DFT results

When Au1 Fe1 O1 S1 (space group R3m) ((0001) in-plane biaxial strain of +2.4%) is calculated with DFT-r2SCAN, the net spin moment is 0.6 μ_B/atom.
We ran PET-OMat-S (machine-learned potential) on Co2PtNiSi4 (space group Pm) (-1.5% biaxial strain in the (001) plane) and found that its ΔE vs. the undeformed cell is 5.351 meV atom⁻¹ and its mean in-plane stress σ∥ (positive = tensile) is -4.635 GPa.
When Lu1 O3 Sc1 (space group P3m1) is calculated with SevenNet-l3i5+D3(BJ) (machine-learned potential), the formation energy is -3.6 eV per atom.
We ran DFT-r2SCAN on Ni3 Pd3 Rb4 S8 (space group C2) ((001) in-plane biaxial strain of -1%) and found that its ΔE vs. the undeformed cell is 0.651 meV atom⁻¹ and its mean in-plane stress σ∥ (positive = tensile) is -0.439 GPa.
We ran r2SCAN+rVV10 on rhombohedral chromium trichloride (space group R-3) and found that its lowest optical-branch frequency at the BZ center (negative for an imaginary mode) is 118.6 cm^-1.
We ran PBE+U on Ba4 O10 Ti1 V2 (space group I4/mmm) and found that its formation energy is -3.1 eV per atom.
When C1 Ge2 Si3 (space group P3m1) ((0001) in-plane biaxial strain of +2.25%) is calculated with DFT (LDA) (remark: doubtful), the DOS near EF (about ±0.2 eV) is 0.107 states/eV per atom.
When Al3 As1 Sb2 (space group P3m1) is calculated with DFT-PBE, the bulk modulus B is 54 GPa.
We ran rigid-ion Morse (force field) on ZrO2 (zirconium dioxide) (space group P42/nmc) ((001) in-plane biaxial strain of -1.2%) (remark: doubtful) and found that its ΔE vs. the undeformed cell is 7.635 meV atom⁻¹ and its mean in-plane stress σ∥ (positive = tensile) is -9.450 GPa.
When F3 Nb1 Rb1 (space group Pm-3m) (under 16 GPa) is calculated with PET-MAD-S 1.6 (machine-learned potential), the average volume per atom is 14 A^3/atom.
We ran SevenNet-l3i5 (machine-learned potential) on Al5 In1 (space group C2/m) and found that its polycrystalline shear modulus in the Voigt-Reuss-Hill approximation is 6.75 GPa, its E_Hill is 19.50 GPa, its Poisson's ratio (Voigt–Reuss–Hill average) is 0.445, its speed of sound (longitudinal, polycrystalline) is 4.267 km s⁻¹, its transverse acoustic velocity vT in polycrystalline form is 1.345 km s⁻¹ and its Debye temperature derived from elastic moduli is 172.3 K.
When N5 Nb3 Ti2 (space group P-6m2) (+1.6% biaxial strain parallel to (0001), zero out-of-plane strain) is calculated with MACE-MPA-0 (machine-learned potential), the ΔE vs. the undeformed cell is 12.97 meV atom⁻¹ and the mean in-plane stress σ∥ (positive = tensile) is 11.90 GPa.
We ran DFT-PBEsol on Sc6GaTe2 (space group P-62m) and found that its average volume per atom is 22 A^3/atom.
We ran PBE+SOC on a 2D slab of Re1 S4 Ti1 and found that its work function is 5.8 eV.
We ran PW91 on Co1 Ga5 Hf1 (space group P4/mmm) ((001) in-plane biaxial strain of -0.5%) and found that its DOS near EF (about ±0.2 eV) is 0.383 states/eV per atom.
We ran PBE+D4 on wurtzite InSb (space group P63mc) (started as Cmc21) and found that its average volume per atom is 35 A^3/atom. Measurements on InSb (F-43m) find a volume of 34.12 Å³/atom (diffraction).
We ran DFT-PBEsol on KYAg8 (space group C2/m) (-4.5% biaxial strain in the (001) plane, other dimensions held) and found that its calculated VBM–CBM gap is 0.0 eV.
We ran DFT-PBEsol on hexagonal LaBr3 (space group P63/m) (-1.2% biaxial strain in the (0001) plane) and found that its static dielectric constant κ is 10.
When Pb1 S5 Zn4 (space group I-4m2) is calculated with DFT (LDA), the lowest optical-branch frequency at the BZ center (negative for an imaginary mode) is -25.79 cm^-1.
We ran DFT-PBE on hcp magnesium metal and found that its D_calc is 1.764 g cm⁻³, its mean distance to the closest neighbouring atom is 3.180 angstrom, its lattice parameter a is 3.193 angstrom, its c is 5.182 angstrom and its mean distance between the magnesium site and the 12 closest atoms is 3.186 angstrom. Experiment gives Mg (P63/mmc) a density of 1.7 g/cm³ (hexagonal) and a = 3.209, c = 5.213 Å (hcp, 293 K).
When a 2D slab of S8 Sn3 Zr1 (in-plane εxx = εyy = -2.4%) is calculated with rSCAN, the electron effective mass is 0.34 mₑ.
When B4 N3 Sb1 (space group P-6m2) is calculated with DFT (LDA), the formation energy is 1.1 eV per atom.
When ordered Ba0.5Ca0.5PdSi (space group Pmm2) is calculated with PET-MAD-S 1.6 (machine-learned potential), the lowest optical-branch frequency at the BZ center (negative for an imaginary mode) is 76.60 cm^-1.
When inverse perovskite Ba3PbO (space group Pm-3m) is calculated with PBE+D3(BJ), the average volume per atom is 33 A^3/atom. As measured, it has a volume of 32.54 Å³/atom (diffraction).